DFT results

Compound & Symmetry & System & Method & Result & measured \\
\hline
RaAgSF & P4/nmm & +1.5% uniaxial strain along [001] & HSE06 hybrid DFT & lattice constant a 4.319 Å; lattice constant c 9.692 Å; density 7.072 g/cm³; mean distance to the nearest neighbour 2.707 Å; shortest distance from F to its first shell of neighbours 2.719 Å; longest distance from F to its first shell of neighbours 3.054 Å & - \\
Ni2Nb2Si3Ge & P4mm & on the lattice of Ni2Mo2Si3Ge & HSE06 hybrid DFT & density of states within about 0.2 eV of the Fermi level 0.466 states/eV per atom & - \\
KRb2Ag3O6 & C2/m & C2/m order with 67% unlike pairs & HSE06 hybrid DFT & density 5.063 g/cm³; mean distance to the nearest neighbour 2.228 Å; lattice constant a 9.714 Å; lattice constant b 12.00 Å; lattice constant c 8.195 Å; β of the conventional cell 120.1 ° & - \\
Sr2YBiO2Te3 & Cm & +2.4% biaxial strain in the (001) plane & TASK & computed band gap 2.76 eV & - \\
Ba3La6CoRu2 & P-31m & - & MACE-MPA-0 (machine-learned potential) & lowest optical phonon at the zone centre (negative if imaginary) 11.71 cm⁻¹ & - \\
Ti2InGe & P4/mmm & - & MS1 & volume 17.2 Å³ per atom & - \\
AuZn2Pd & P4/mmm & - & TM & computed band gap 0.00 eV & - \\
orthorhombic AgCNS & Pnnm & - & HSE06 hybrid DFT & computed band gap 3.59 eV & AgCNS (C2/c): band gap 3.4 eV (powder, nanostructure, diffuse reflectance) \\
P9Se4S2 & P-1 & on the lattice of As9Se4S2 & r2SCAN meta-GGA & mean distance to the nearest neighbour 2.257 Å; mean distance from the P site to its first shell of neighbours 2.458 Å & - \\
SnGeSi6 & I-4 & -1.2% biaxial strain in the (100) plane & WC & computed band gap 0.31 eV & - \\
Pb5SnSe6 & P-3m1 & - & HSE06 hybrid DFT & computed band gap 0.58 eV & - \\
V4InAlC2 & P-6m2 & at 3 GPa & SCAN & density of states within about 0.2 eV of the Fermi level 0.598 states/eV per atom & - \\
Hf3PbO & Cmcm & -3% biaxial strain in the (010) plane & r2SCAN meta-GGA & lattice constant a 3.165 Å; lattice constant b 12.05 Å; lattice constant c 9.249 Å; density 14.29 g/cm³; mean distance to the nearest neighbour 2.386 Å; shortest distance from Hf to its first shell of neighbours 2.211 Å & - \\
YCo2B2 & I4/mmm & - & PET-OMat-S (machine-learned potential) & volume 11.9 Å³ per atom & volume 11.84 Å³/atom (diffraction) \\
V7InN2 & P4/mmm & - & GGA-PBEsol & density 6.705 g/cm³; mean distance to the nearest neighbour 2.117 Å; lattice constant a 4.037 Å; lattice constant c 7.590 Å; mean distance from the V site to its first shell of neighbours 2.341 Å & - \\
CF5NS2 & P-1 & at 3 GPa & sX-LDA & computed smallest direct gap 4.230 eV & - \\
KNaPo & P4/nmm & - & PET-MAD-S 1.6 (machine-learned potential) & volume 36.7 Å³ per atom & - \\
C34H16 & P2_1/c & -2.25% biaxial strain in the (001) plane & vdW-DF-cx & computed smallest direct gap 1.545 eV & - \\
CoPd3Fe3 & R3m & - & r2SCAN meta-GGA & volume 13.4 Å³ per atom & - \\
SnZnSe2 & P3m1 & - & BEEF-vdW & formation energy -0.46 eV per atom & - \\
Nb2CrB6 & P6/mmm & - & r2SCAN+SOC & density of states within about 0.2 eV of the Fermi level 0.309 states/eV per atom; largest spin moment on one atom 2.353 μB; largest orbital moment on one atom, in size 0.003 μB & - \\
Nb5Mo3 & P4/mmm & at 20 GPa & DFT-LDA & volume 15.3 Å³ per atom & - \\
InP & P63/mmc & - & DFT-LDA & density of states within about 0.2 eV of the Fermi level 0.342 states/eV per atom; mean Fermi velocity 7.122 10⁵ m/s & - \\
NpNi2Sn2 & I4/mmm & - & GGA-PBEsol & volume 19.1 Å³ per atom & - \\